Within r²SCAN+rVV10, CaAu5 (F-43m, no. 216) is found to have a density of states within about 0.2 eV of the Fermi level of 0.315 states/eV per atom.

Within PBEsol, PdAl4Si (R-3m, no. 166) is found to have a density of states within about 0.2 eV of the Fermi level of 0.320 states/eV per atom, a Drude plasma energy (mean over directions) of 6.005 eV, a Drude plasma energy (in the basal plane) of 6.780 eV, a Drude plasma energy (along c) of 4.027 eV, a resistivity times mean free path, ρλ (mean over directions) of 12.42 10⁻¹⁶ Ω m² and a resistivity times mean free path, ρλ (in the basal plane) of 9.912 10⁻¹⁶ Ω m².

Cs2NaInI4 (P2/m, no. 10) was studied in PBEsol, where its lowest optical phonon at the zone centre (negative if imaginary) equals 19.23 cm⁻¹, its mean electronic relative permittivity equals 3.792 and its long-wavelength refractive index (mean over directions) equals 1.947.

KNa4CuO2Se (P4/mmm, no. 123) (+3% uniaxial strain along [001], other dimensions held) was studied in N12 (remark: without LO-TO splitting), where its highest zone-center phonon equals 619 cm-1.

Within r2SCAN, In5P3AsSb (Cm) (+2.25% biaxial strain in the (001) plane, other dimensions held) is found to have a mean distance to the nearest neighbour of 2.630 Å, a shortest distance from In to its first shell of neighbours of 2.591 Å and a longest distance from In to its first shell of neighbours of 2.846 Å.

Ba2HfPdO6 (Fm-3m, no. 225) was studied in LDA, where its formation energy equals -2.80 eV/atom.

HfO2 (P42/nmc) (-1.5% biaxial strain in the (110) plane) was studied in PBEsol (remark: without LO-TO splitting), where its highest zone-center phonon equals 686 cm-1. In experiments on unstrained HfO2 (P21/c), the highest zone-centre phonon is 773 cm⁻¹ (Raman scattering).

WMoPt4 (P4/mmm, no. 123) was studied in HSE06, where its volume equals 15.1 Å³/atom.

Within r2SCAN, AgCuCl6 (P312, no. 149) (remark: without LO-TO splitting) is found to have a highest zone-center phonon of 259 cm-1.

Within r2SCAN, In4AsP3 (Pm-3m, no. 221) (-2% uniaxial strain along [110]) is found to have a volume of 21.1 Å³/atom.

CaMg3Se4 (Cm, no. 8) (-3.6% uniaxial strain along [010]) was studied in r2SCAN, where its volume equals 28.0 Å³/atom.

Within TPSSh, Ag2HfWO6 (R-3, no. 148) is found to have a theoretical smallest direct gap of 2.472 eV.

Within r2SCAN, B20 RuSi (-2% biaxial strain in the (111) plane) is found to have a volume of 12.7 Å³/atom.

YAlN2 (I-42d, no. 122) was studied in r2SCAN, where its density equals 4.690 g/cm³, its mean distance to the nearest neighbour equals 2.007 Å, its lattice constant a equals 5.372 Å, its lattice constant c equals 7.060 Å and its mean distance from the Al site to its 4 nearest neighbours equals 1.905 Å.

LaAu2Zn2 (I4/mmm) was studied in r²SCAN-L, where its density of states within about 0.2 eV of the Fermi level equals 0.592 states/eV per atom.

WC-type MoC (+1% biaxial strain in the (0001) plane) was studied in HSE03 (remark: without LO-TO splitting), where its highest zone-center phonon equals 608 cm-1.

NbRh2Al (P4/mmm, no. 123) was studied in r2SCAN, where its density of states within about 0.2 eV of the Fermi level equals 0.513 states/eV per atom, its mean Fermi velocity equals 6.019 10⁵ m/s, its Drude plasma energy (mean over directions) equals 6.361 eV, its Drude plasma energy (in the basal plane) equals 6.253 eV, its Drude plasma energy (along c) equals 6.571 eV and its resistivity times mean free path, ρλ (mean over directions) equals 8.408 10⁻¹⁶ Ω m².

Within PET-OMat-S (machine-learned potential), YSc2AlN4 (R-3m) (at 6 GPa) is found to have a lowest optical phonon at the zone centre (negative if imaginary) of 139.4 cm⁻¹.

rock-salt YAs (Fm-3m) was studied in PBEsol, where its Poisson's ratio (Hill average) equals 0.227, its longitudinal speed of sound in a polycrystal equals 5.238 km/s, its transverse speed of sound in a polycrystal equals 3.112 km/s and its elastic Debye temperature equals 356.9 K.

Within PBEsol, BaAgIn6 (P4/mmm, no. 123) (remark: without LO-TO splitting) is found to have a highest zone-center phonon of 176 cm-1.

Ru2ZnAl3 (Cmmm, no. 65) was studied in PBEsol, where its theoretical band gap equals 0.00 eV.

Within LDA, NbCoPb (F-43m) is found to have a bulk modulus of 168 GPa.

Within PBEsol, VIr2Zn (P4/mmm) is found to have a density of states within about 0.2 eV of the Fermi level of 0.750 states/eV per atom, a mean Fermi velocity of 5.055 10⁵ m/s, a shear modulus (Hill average) of 104.3 GPa, a Young's modulus (Hill average) of 274.9 GPa, an elastic constant C11 of 433.9 GPa and an elastic constant C12 of 131.5 GPa.

Within LDA, wurtzite InAs (P6_3mc, no. 186) (+1% uniaxial strain along [11-20]) is found to have an energy relative to the unstrained cell of 0.594 meV/atom and a uniaxial stress, positive in tension of 0.714 GPa.